Simulation summary

Compound	Symmetry	System	Theory	Remark	Static dielectric constant	observed
CsAuO2	C2/m	-	PBEsol	doubtful	8.6	-
ordered In0.75Al0.25P	I-42m	-2.4% (100) biaxial strain, out-of-plane dimension fixed	r2SCAN	-	11.2	-
CdSiO3	R-3	-	r2SCAN	-	11.6	-
InGaAl4P2As4	Cm	+3% biaxial strain in the (100) plane, other dimensions held	r2SCAN	-	11.7	-
OsRbCsO2F4	Cm	(001) in-plane biaxial strain of -3%	r2SCAN	-	7.4	-
Mg2SiO4	Cmc21	-	r2SCAN	-	15.0	Mg2SiO4 (forsterite, orthorhombic, Pnma): static permittivity = 6.2
Be2CdS2Se	Imm2	uniaxial [100] strain of +1.6%	PBEsol	-	9.2	-
NaHClBr	Cm	+1.5% (100) biaxial strain, out-of-plane dimension fixed	PBEsol	-	7.8	-
Na2KSbO4	I-42m	-	r2SCAN	-	6.8	-
NaGeP	P3m1	-	PBEsol	-	16.3	-
GaAgSe2O8	C2/m	(001) in-plane biaxial strain of -1%	PBEsol	doubtful	10.1	-
AuLaSe2	C2/m	-	r²SCAN+D3(BJ)	-	14.6	-
LaScO3	R-3	on the lattice of LaLuO3	PBEsol	-	35.3	unstrained LaScO3 (Pnma): static permittivity = 30 (298 K)
AlSc3O6	P-3m1	-	PBEsol	-	59.6	-
ordered Hg0.25Mg0.75S	R3m	-	PBEsol	doubtful	9.1	-
CaSnSeO6	P312	-	r²SCAN+D3(BJ)	-	9.8	-
ZnAl2SnN4	Pm	-	r2SCAN	doubtful	9.9	-
Na3KCs2H4F2	C2	-	PBEsol	-	12.3	-
SrIn2O4	C2	-	r2SCAN	-	11.0	SrIn2O4 (Pnma): static permittivity = 12.3 (polycrystal, 96.5% dense, microwave dielectric measurement)
Ag3Rb2FrAs2	R-3m	-	PBEsol	doubtful	12.8	-
YLuPSbO8	I-4m2	-	r2SCAN	-	13.2	-
CuBC4N4	P-43m	(111) in-plane biaxial strain of -1.2%	N12	-	3.1	-
AlSbO4	P2/c	-	PBEsol	-	11.6	AlSbO4 (P42/mnm): static permittivity = 6.3 (ceramic, at 4 GHz)
RbMgH2F	P4/mmm	+2.25% uniaxial strain along [110]	SOGGA11	-	20.9	-